Calculated properties

HfNbMo₄ (C2/m) / r²SCAN / atomic volume: 16.8 A^3/atom
ThBeSi (P6₃/mmc) / r2SCAN+rVV10 / atomic volume: 18.9 A^3/atom
Ag₂PbMgSe₄ (I4̄) / r2SCAN+rVV10 / atomic volume: 27.7 A^3/atom
TiTaO₄I (Pmm2) / r2SCAN+rVV10 / atomic volume: 16.2 A^3/atom
mercurous oxide (Hg₂O) (P1̄) / rVV10 / atomic volume: 20.2 A^3/atom
Ta₃Ni₅P₄ (Pm) / r²SCAN / atomic volume: 12.4 A^3/atom
LuBi₂O₄Cl (P4/mmm) / r2SCAN+D4 / atomic volume: 16.2 A^3/atom [experiment: volume = 16.18 Å³/atom (diffraction)]
K₂LiBF₆ (Fm3̄m) / r²SCAN / atomic volume: 10.9 A^3/atom
CaYNi₂O₄ (P4/mmm) / r²SCAN / atomic volume: 11.4 A^3/atom
CdAlCl4 (P-1) / HSE06+D3 / atomic volume: 26.7 A^3/atom
MgMnSeS (Pna2₁) / r²SCAN / atomic volume: 23.8 A^3/atom
MoSI (F4̄3m) / r²SCAN / atomic volume: 23.9 A^3/atom
Sr2(BH4)I3 (Pm) / r²SCAN / atomic volume: 26.5 A^3/atom
CaMg₂Ni₂ (I4/mmm) / r²SCAN / atomic volume: 18.9 A^3/atom
RbRhP (P4/nmm) / optB86b-vdW / atomic volume: 28.1 A^3/atom
Ca₂PbI₆ (R3̄m) / optB86b-vdW / atomic volume: 40.6 A^3/atom